DFT results

Co2 Fe3 (No. 139) | r²SCAN | volume per atom 11.5 Å³ per atom
Nb2O2F3 (C2/c) | GGA-PBE | density ρ 4.91 g/cm^3 | formation energy with respect to competing phases 5 meV per atom | cohesive energy 6.14 eV/atom | DOS at E_F 0.09 per eV per atom
Nb5 Sn2 Zr1 (No. 115) | GGA-PBE | magnetization M 0.00 Bohr magnetons per atom
Br2 Ca1 Cl1 Cs1 (No. 63) | GGA-PBE | magnetization M 0.00 Bohr magnetons per atom
As3 Cr8 P1 (No. 99) | r²SCAN | density ρ 6.16 g/cm^3 | formation energy with respect to competing phases 76 meV per atom | cohesive energy 3.55 eV/atom | DOS at E_F 0.53 per eV per atom
RbPbCl3 (R3c) | r²SCAN+rVV10 | fraction of lead s states at the valence band edge 28 %
V4NiB4H (Imm2) | r²SCAN | volume per atom 8.5 Å³ per atom
Ba1 K2 O4 (No. 72) | r²SCAN | volume per atom 18.1 Å³ per atom
I1 La1 P1 (No. 14) | HSE06 | theoretical bandgap 1.56 eV
Bi1 K1 O6 Ti2 (No. 25) | r²SCAN+U | volume per atom 13.0 Å³ per atom
half-Heusler TaIrSn, start: r²SCAN | GW (G0W0@r²SCAN) | theoretical bandgap 1.39 eV; vs expt.: optical gap 2.4 eV (diffuse reflectance)
Cs6Fe4O9 (R-3) | r²SCAN+rVV10 | volume per atom 20.3 Å³ per atom
WOs3 (P63/mmc) | GGA-PBE | volume per atom 14.7 Å³ per atom
Mo1 O6 Te1 Zn1 (No. 18) | r²SCAN | ΔE_f -1.68 eV/atom
Gd1 In1 Pt4 (No. 20) | r²SCAN | volume per atom 18.3 Å³ per atom
Br5 Cs3 Fe1 (No. 140) | GGA-PBE | magnetization M 0.00 Bohr magnetons per atom
Ca1 Cl1 Fe1 O2 (No. 12) | GGA-PBE | theoretical E_g (direct) 0.73 eV
Au1 K1 Na4 (No. 140) | r²SCAN | volume per atom 39.2 Å³ per atom
Ba1 In2 O4 (No. 11) | r²SCAN | density ρ 6.22 g/cm^3 | formation energy with respect to competing phases -18 meV per atom | cohesive energy 4.77 eV/atom
Ba4 Bi2 Te1 (No. 122), no spin | r²SCAN | volume per atom 42.9 Å³ per atom
PdSb2O6 (P-31m) | r²SCAN | maximum local moment m_max 1.38 Bohr magnetons
scandium oxysulfide (Sc₂O₂S) (No. 194) | r²SCAN | density ρ 3.77 g/cm^3 | formation energy with respect to competing phases -35 meV per atom
Na1 Ni1 O5 V1 (No. 2) | r²SCAN | ΔE_f -1.79 eV/atom
Cr1 F6 Na1 Ni1 (No. 146) | GGA-PBE | density ρ 3.57 g/cm^3 | formation energy with respect to competing phases 28 meV per atom | cohesive energy 4.24 eV/atom